In3Sb2Te [P63/mmc, No. 194] by PET-MAD-S 1.6 (machine-learned potential) -> Voigt–Reuss–Hill shear modulus 13.89 GPa, Young's modulus E in the Hill approximation 38.08 GPa, C11 70.90 GPa, C12 40.47 GPa, C13 36.23 GPa, C33 75.24 GPa
InSb3S2Te4 [Pm] by SevenNet-0+D3(BJ) (machine-learned potential) -> Voigt–Reuss–Hill shear modulus 10.97 GPa, Young's modulus E in the Hill approximation 29.50 GPa, polycrystalline Poisson's ratio ν (Hill average) 0.344
MgSnO2 [I4mm] by r²SCAN+D3(BJ) -> Voigt–Reuss–Hill shear modulus 27.01 GPa, Young's modulus E in the Hill approximation 72.35 GPa, C11 125.9 GPa, C12 115.1 GPa, C13 34.12 GPa
In6S2OSe6 [Imm2, No. 44] by SevenNet-0 (machine-learned potential) -> Voigt–Reuss–Hill shear modulus 8.34 GPa, Young's modulus E in the Hill approximation 21.29 GPa, polycrystalline Poisson's ratio ν (Hill average) 0.277, aggregate compressional wave velocity V_P 2.411 km s⁻¹, polycrystalline shear wave velocity 1.339 km s⁻¹, elastic Debye temperature θ_D 143.5 K
NaLiMnS2 [Cm, No. 8] by PET-OMat-S (machine-learned potential) -> Voigt–Reuss–Hill shear modulus 19.76 GPa, Young's modulus E in the Hill approximation 50.31 GPa, polycrystalline Poisson's ratio ν (Hill average) 0.273, aggregate compressional wave velocity V_P 4.983 km s⁻¹, polycrystalline shear wave velocity 2.784 km s⁻¹, elastic Debye temperature θ_D 343.3 K
CePdSi [P63/mmc] by PBEsol -> Voigt–Reuss–Hill shear modulus 39.86 GPa, Young's modulus E in the Hill approximation 106.7 GPa, C11 204.3 GPa, C12 117.1 GPa, C13 80.61 GPa, C33 107.8 GPa
Pb3SeTe2 [P-3m1] by PET-OMAD-S (machine-learned potential) -> Voigt–Reuss–Hill shear modulus 20.14 GPa, Young's modulus E in the Hill approximation 52.22 GPa, polycrystalline Poisson's ratio ν (Hill average) 0.296, aggregate compressional wave velocity V_P 2.888 km s⁻¹, polycrystalline shear wave velocity 1.554 km s⁻¹, elastic Debye temperature θ_D 163.2 K
Nb2TiCrN4 [Imma, No. 74] by SevenNet-l3i5 (machine-learned potential) -> Voigt–Reuss–Hill shear modulus 76.97 GPa, Young's modulus E in the Hill approximation 210.2 GPa, polycrystalline Poisson's ratio ν (Hill average) 0.365, aggregate compressional wave velocity V_P 7.175 km s⁻¹, polycrystalline shear wave velocity 3.306 km s⁻¹, elastic Debye temperature θ_D 513.5 K
In2Al3P4Sb [Imm2, No. 44], on the lattice of In2Al3As4Sb by PET-OMat-S (machine-learned potential) -> Voigt–Reuss–Hill shear modulus 33.83 GPa, Young's modulus E in the Hill approximation 79.09 GPa, polycrystalline Poisson's ratio ν (Hill average) 0.169, aggregate compressional wave velocity V_P 4.994 km s⁻¹, polycrystalline shear wave velocity 3.152 km s⁻¹, elastic Debye temperature θ_D 343.7 K
Ti4PbSiC2 [P-6m2] by PET-OMAD-S (machine-learned potential) -> Voigt–Reuss–Hill shear modulus 89.00 GPa, Young's modulus E in the Hill approximation 220.8 GPa, C11 264.5 GPa, C12 85.09 GPa, C13 83.34 GPa, C33 242.8 GPa
Cs2Cu2HfSe4 [P1, No. 1] by MACE-MPA-0+D3(BJ) (machine-learned potential) -> Voigt–Reuss–Hill shear modulus 10.19 GPa, Young's modulus E in the Hill approximation 26.21 GPa, Γ-point frequency of the computational cell's topmost phonon branch 262.5 cm⁻¹, relative energy vs. the C222 ordering with 100% heteroatomic pairs 97.31 meV atom⁻¹, polycrystalline Poisson's ratio ν (Hill average) 0.286, aggregate compressional wave velocity V_P 2.447 km s⁻¹
LiTi2PbO6 [C2/c, No. 15] by MACE-MPA-0 (machine-learned potential) -> Voigt–Reuss–Hill shear modulus 32.73 GPa, Young's modulus E in the Hill approximation 85.11 GPa, polycrystalline Poisson's ratio ν (Hill average) 0.300, aggregate compressional wave velocity V_P 4.897 km s⁻¹, polycrystalline shear wave velocity 2.618 km s⁻¹, elastic Debye temperature θ_D 360.2 K
TaIr2In [P4/mmm, No. 123] by PET-OMat-S (machine-learned potential) -> Voigt–Reuss–Hill shear modulus 42.04 GPa, Young's modulus E in the Hill approximation 117.7 GPa, C11 262.8 GPa, C12 253.6 GPa, C13 122.1 GPa, C33 268.3 GPa
ScMnPd2 [P4/mmm, No. 123] by MACE-MPA-0 (machine-learned potential) -> Voigt–Reuss–Hill shear modulus 39.65 GPa, Young's modulus E in the Hill approximation 107.3 GPa, C11 177.5 GPa, C12 73.49 GPa, C13 115.5 GPa, C33 136.1 GPa
Fe2PtAlC [P4/mmm, No. 123] by r²SCAN (remark: doubtful) -> Voigt–Reuss–Hill shear modulus 48.54 GPa, Young's modulus E in the Hill approximation 133.9 GPa, C11 259.2 GPa, C12 197.9 GPa, C13 101.6 GPa, C33 351.0 GPa
Mn4CoIr3 [I4/mmm] by MACE-MPA-0 (machine-learned potential) -> Voigt–Reuss–Hill shear modulus 97.07 GPa, Young's modulus E in the Hill approximation 254.4 GPa, C11 403.1 GPa, C12 72.56 GPa, C13 194.7 GPa, C33 279.9 GPa
KH2PO3Se [Cm, No. 8] by PBEsol -> Voigt–Reuss–Hill shear modulus 14.44 GPa, Young's modulus E in the Hill approximation 35.96 GPa, polycrystalline Poisson's ratio ν (Hill average) 0.246, aggregate compressional wave velocity V_P 3.908 km s⁻¹, polycrystalline shear wave velocity 2.270 km s⁻¹
Co7Al [Fm-3m, No. 225] by r²SCAN (remark: doubtful) -> Voigt–Reuss–Hill shear modulus 65.04 GPa, Young's modulus E in the Hill approximation 175.4 GPa, polycrystalline Poisson's ratio ν (Hill average) 0.348
ScHfRuIn [P4mm] by PET-MAD-S 1.6 (machine-learned potential) (remark: doubtful: it relaxed to a cell whose proportions differ from the given one's by over 8%) -> Voigt–Reuss–Hill shear modulus 52.74 GPa, Young's modulus E in the Hill approximation 132.8 GPa, C11 235.0 GPa, C12 25.28 GPa, C13 59.24 GPa, C33 106.3 GPa
Fr3RbCu4 [Pmmm, No. 47], on the lattice of Fr3RbAu4 by PET-MAD-S 1.6 (machine-learned potential) -> Voigt–Reuss–Hill shear modulus 4.96 GPa, Young's modulus E in the Hill approximation 13.19 GPa, polycrystalline Poisson's ratio ν (Hill average) 0.331, aggregate compressional wave velocity V_P 1.923 km s⁻¹, polycrystalline shear wave velocity 0.968 km s⁻¹, elastic Debye temperature θ_D 94.82 K
MgCd2SSe2 [Imm2, No. 44] by r²SCAN -> Voigt–Reuss–Hill shear modulus 16.64 GPa, Young's modulus E in the Hill approximation 45.24 GPa, polycrystalline Poisson's ratio ν (Hill average) 0.360, aggregate compressional wave velocity V_P 4.083 km s⁻¹, polycrystalline shear wave velocity 1.912 km s⁻¹
Y3MnAl3Ga2 [P-62m, No. 189] by MACE-MPA-0 (machine-learned potential) -> Voigt–Reuss–Hill shear modulus 52.77 GPa, Young's modulus E in the Hill approximation 129.0 GPa, C11 128.6 GPa, C12 38.74 GPa, C13 54.01 GPa, C33 151.6 GPa
Cd3Mg2Se4Te [R3m] by PBEsol -> Voigt–Reuss–Hill shear modulus 14.61 GPa, Young's modulus E in the Hill approximation 39.71 GPa, C11 71.81 GPa, C12 37.33 GPa, C13 32.70 GPa
Ta5Al [C2/m] by PET-OMat-S (machine-learned potential) -> Voigt–Reuss–Hill shear modulus 50.76 GPa, Young's modulus E in the Hill approximation 138.4 GPa, polycrystalline Poisson's ratio ν (Hill average) 0.363, aggregate compressional wave velocity V_P 4.058 km s⁻¹, polycrystalline shear wave velocity 1.883 km s⁻¹, elastic Debye temperature θ_D 240.9 K
SbAl2NAs2 [Imm2] by SevenNet-l3i5 (machine-learned potential) -> Voigt–Reuss–Hill shear modulus 17.45 GPa, Young's modulus E in the Hill approximation 48.41 GPa, polycrystalline Poisson's ratio ν (Hill average) 0.387, aggregate compressional wave velocity V_P 4.559 km s⁻¹, polycrystalline shear wave velocity 1.957 km s⁻¹, elastic Debye temperature θ_D 240.1 K
ScTiNi [Pnma, No. 62] by SevenNet-l3i5 (machine-learned potential) (remark: doubtful: it relaxed to a cell whose proportions differ from the given one's by over 8%) -> Voigt–Reuss–Hill shear modulus 26.15 GPa, Young's modulus E in the Hill approximation 72.52 GPa, polycrystalline Poisson's ratio ν (Hill average) 0.387, aggregate compressional wave velocity V_P 5.378 km s⁻¹, polycrystalline shear wave velocity 2.313 km s⁻¹, elastic Debye temperature θ_D 301.7 K
zinc hexafluorostannate [R-3, No. 148] by BLYP -> Voigt–Reuss–Hill shear modulus 22.73 GPa, Young's modulus E in the Hill approximation 57.13 GPa, C11 61.23 GPa, C12 15.35 GPa, C13 33.93 GPa
zinc bromide [P-3m1, No. 164] by rev-vdW-DF2 -> Voigt–Reuss–Hill shear modulus 11.18 GPa, Young's modulus E in the Hill approximation 28.98 GPa, C11 63.77 GPa, C12 27.49 GPa, C13 8.55 GPa
tin diselenide [R-3m, No. 166] by rev-vdW-DF2 -> Voigt–Reuss–Hill shear modulus 15.25 GPa, Young's modulus E in the Hill approximation 38.70 GPa, C11 95.31 GPa, C12 24.95 GPa, C13 12.86 GPa, C33 22.61 GPa
fcc copper by GFN1-xTB (tight binding) -> Voigt–Reuss–Hill shear modulus 18.21 GPa, Young's modulus E in the Hill approximation 50.41 GPa, C11 87.97 GPa, C12 64.58 GPa, C44 24.51 GPa, polycrystalline Poisson's ratio ν (Hill average) 0.384; vs experimental value: shear modulus = 45 GPa (approximate), Young's modulus = 125 GPa (fcc, 298 K), C11 = 170 GPa (fcc), C12 = 121.4 GPa (single crystal, 300 K), C44 = 75 GPa (cubic, single crystal, 298 K), Poisson's ratio = 0.35 (fcc, 293 K)
In2Al4N3As3 [Cm, No. 8] by PET-OMAD-S (machine-learned potential) -> Voigt–Reuss–Hill shear modulus 32.62 GPa, Young's modulus E in the Hill approximation 87.78 GPa, polycrystalline Poisson's ratio ν (Hill average) 0.346, aggregate compressional wave velocity V_P 5.364 km s⁻¹, polycrystalline shear wave velocity 2.606 km s⁻¹, elastic Debye temperature θ_D 336.3 K
Pd2Pt2Ni7 [C2/m, No. 12] by PET-OMat-S (machine-learned potential) -> Voigt–Reuss–Hill shear modulus 72.63 GPa, Young's modulus E in the Hill approximation 194.1 GPa, polycrystalline Poisson's ratio ν (Hill average) 0.336, aggregate compressional wave velocity V_P 4.923 km s⁻¹, polycrystalline shear wave velocity 2.447 km s⁻¹, elastic Debye temperature θ_D 351.2 K